Crystal & Space group & Case & Theory & Remark & Result & observed \\
\hline
Li$_{2}$SiS$_{3}$ & Cmc2$_{1}$ & - & PBEsol & - & static dielectric constant 7.1 & - \\
CuCsO & Cmcm & - & WC & - & volume 25.4 Å³ per atom & volume 25.60 Å³/atom (diffraction) \\
stannite SnCdCu$_{2}$S$_{4}$ & I$\bar{4}$2m & +2.4% [001] uniaxial strain, lateral dimensions fixed & r2SCAN & - & energy relative to the unstrained cell 3.358 meV/atom; uniaxial stress, positive in tension 2.094 GPa & - \\
chalcopyrite MgSiAs2 & I-42d & - & r2SCAN & - & shear modulus (Hill average) 32.60 GPa; Young's modulus (Hill average) 84.03 GPa; elastic constant C11 106.7 GPa; elastic constant C12 46.20 GPa; elastic constant C13 54.62 GPa; elastic constant C33 77.60 GPa & - \\
Ga$_{2}$Ag$_{2}$LaSr & P$\bar{3}$m1 & - & vdW-DF-C09 & doubtful: it relaxed to a cell whose proportions differ from the given one's by over 8% & density of states within about 0.2 eV of the Fermi level 0.827 states/eV per atom & - \\
Rh$_{3}$La$_{2}$Ge & R$\bar{3}$m & - & r²SCAN+SOC & - & formation energy -0.88 eV per atom & - \\
CoMn$_{2}$Ge & F$\bar{4}$3m & ε$_{biax}$ = -3% in the (001) plane, all other strains zero & WC & doubtful & net magnetic moment 0.75 μB per atom & unstrained CoMn2Ge (F-43m): saturation moment per atom 0.7475 μB (polycrystal, 5 K, SQUID) \\
ScRhCu4 & F-43m & - & LDA & - & formation energy -0.28 eV per atom & - \\
ZnHf$_{4}$GeC$_{2}$ & P$\bar{6}$m2 & - & optB86b-vdW & doubtful: the average over energy may be far from the value at the Fermi level itself, and can even change the other way & density of states within about 0.2 eV of the Fermi level 0.458 states/eV per atom & - \\
NaInHfF6 & P312 & - & r2SCAN & doubtful & hole mass (harmonic mean over directions) 1.883 m_e & - \\
MoTaB$_{2}$ & Amm2 & - & PBEsol & - & formation energy -0.72 eV per atom & - \\
VMnF$_{6}$ & R$\bar{3}$ & - & r2SCAN & doubtful: the run may have ended in a false, metastable or unconverged electronic or spin state & lowest optical phonon at the zone centre (negative if imaginary) -778.1 cm⁻¹ & - \\
NbZrSe$_{4}$ & I$\bar{4}$m2 & - & PBEsol & without LO-TO splitting & highest zone-center phonon frequency 245 cm⁻¹ & - \\
δ′-Ti2N & I41/amd & +2% biaxial strain in the (001) plane & r2SCAN & - & strain normal to the (001) plane -1.209 % & - \\
ZrBaO$_{3}$ & I4/mcm & (001)-plane biaxial strain: -1.5% & r2SCAN & - & theoretical band gap 3.81 eV & unstrained ZrBaO3 (cubic perovskite, Pm-3m): band gap 5.3 eV \\
Ni$_{2}$VSi$_{2}$ & I4/mmm & - & HSE06 & - & formation energy -0.49 eV per atom & - \\